Pt5In3 in R3m, (0001) face | r2SCAN | surface energy σ: 1.02 J m-2
CsTh2Co2Ni4Si4As2 in I4/mmm | r2SCAN | volumetric mass density: 7.37 g/cm^3 | energy relative to competing phases: 100 meV per atom | atomisation energy per atom: 4.99 eV/atom | density of states at the Fermi level: 0.55 per eV per atom
YCrTeO6 in P-31c | r2SCAN | maximum on-site magnetic moment: 2.39 Bohr magnetons | μ_0M: 0.00 T | magnetic energy difference ΔE = E_other − E_FM (lowest-energy other order): -8 meV per magnetic atom
marcasite LiO2 in Pnnm | r2SCANh | maximum on-site magnetic moment: 0.29 Bohr magnetons | μ_0M: 0.00 T | magnetic energy difference ΔE = E_other − E_FM (lowest-energy other order): -36 meV per magnetic atom
Zr4IrPt3Au4 in Amm2 | LDA | volumetric mass density: 15.53 g/cm^3 | energy relative to competing phases: 22 meV per atom | density of states at the Fermi level: 0.32 per eV per atom
LiHf2TaN4 in P4/mmm | r2SCAN | bulk modulus: 278 GPa
Pa2GeO6 in P-1 | r2SCAN | volumetric mass density: 7.73 g/cm^3 | energy relative to competing phases: 69 meV per atom | atomisation energy per atom: 6.97 eV/atom
RbSrCl3 in Pnma | r2SCAN | volumetric mass density: 2.77 g/cm^3 | energy relative to competing phases: 15 meV per atom | atomisation energy per atom: 3.88 eV/atom
xenotime-type lutetium arsenate | r2SCAN | volume per atom: 12.6 Å^3/atom; vs experiment: volume 12.53 Å³/atom (diffraction)
K2Pd3S4 in Fmmm | r2SCAN | calculated electronic band gap: 1.19 eV
Mg2RhPt2 in I4/mmm, (112) face | PBEsol | surface energy σ: 1.77 J m-2
scandium aluminate perovskite in Pnma, (112) face, against: SiC | band alignment (HSE06, as a correction to r2SCAN) | ΔE_c vs cubic SiC (HSE06): 2.56 eV | HSE06 valence band offset (hole barrier) from cubic SiC: 1.79 eV | min(CBO, VBO) vs. cubic SiC (HSE06, most stable face): 1.79 eV
brianite (Na2CaMg(PO4)2) | r2SCAN | volume per atom: 11.3 Å^3/atom; vs experiment: volume 11.32 Å³/atom (diffraction)
La3Al in Pm-3m | r2SCAN | volumetric mass density: 5.95 g/cm^3 | energy relative to competing phases: 39 meV per atom | atomisation energy per atom: 4.07 eV/atom | density of states at the Fermi level: 1.45 per eV per atom; vs experiment: density 5.576 g/cm³ (cubic, X-ray density)
SrLa9Al2N8 in P4mm | r2SCAN | shear modulus: 50 GPa | elastic modulus: 125 GPa
NaSiSe2 in P2/m | r2SCAN+rVV10 | bulk modulus: 23 GPa
SnGe3As4 in P-6m2 | r2SCAN+rVV10 | magnetic moment: 0.00 μ_B/atom
Hf12N13 in P-1 | r2SCAN | bulk modulus: 262 GPa
Bi25BO40 in P23 | r2SCAN | volumetric mass density: 9.25 g/cm^3 | energy relative to competing phases: 29 meV per atom | atomisation energy per atom: 3.98 eV/atom
Zr3Au2C2 in R-3m, (0001) surface | RPBE (remark: on (0001), next to Au) | RPBE energy barrier for dissociative chemisorption of H2O(g): 1.73 eV | RPBE energy of the H2O dissociation transition state relative to the gas-phase molecule and clean surface: 1.73 eV
Ta5O11Cl2 in Amm2 | r2SCAN+D4 | volume per atom: 15.6 Å^3/atom
RbB4CN3 in Cmcm, (001) face | r2SCAN (remark: may be polar) | surface energy σ: 0.57 J m-2
CuHf4Se4S4 in F-43m | r2SCAN | volumetric mass density: 6.67 g/cm^3 | energy relative to competing phases: 48 meV per atom | atomisation energy per atom: 5.45 eV/atom | density of states at the Fermi level: 0.30 per eV per atom
CsBa3(CN2)(N3)F4 in P-42m | r2SCAN+rVV10 | bulk modulus: 45 GPa
SrCa3GeSi in R-3m, (0001) face, slab: large | the study of adsorption in HSE06+D4 (starting from r2SCAN's structures) | HSE06+D4 adsorption energy of oxygen: -0.85 eV | HSE06+D4 adsorption energy of sulfur: -2.38 eV | E_ads(O) − E_ads(S) (HSE06+D4): 1.53 eV
anatase (titania) | r2SCAN+rVV10 | shear modulus: 62 GPa | elastic modulus: 169 GPa; vs experiment: TiO2 (phase not stated): shear modulus 112 GPa, Young's modulus 283 GPa (298 K, isotropic average from single-crystal elastic constants)
LiBeAl3Si33C36 in Cm | r2SCANh | ΔH_f: -0.27 eV/atom
CdCoS2 in Pna2_1 | r2SCAN+rVV10 | maximum on-site magnetic moment: 2.25 Bohr magnetons | μ_0M: 0.00 T | magnetic energy difference ΔE = E_other − E_FM (lowest-energy other order): -111.4 meV per magnetic atom
HfC3 in P-3, (0001) face | r2SCAN | vacuum work function: 3.44 eV
La3P2N in Pnma, (013) face | r2SCAN | ionization potential (IP): 3.66 eV
CsKAgSeBr in Cmc21 | r2SCAN+rVV10 | volumetric mass density: 4.34 g/cm^3 | energy relative to competing phases: 48 meV per atom | atomisation energy per atom: 3.06 eV/atom
SrRh in I41/amd | r2SCAN (remark: the magnetic order is undecided) | magnetic moment: 0.12 μ_B/atom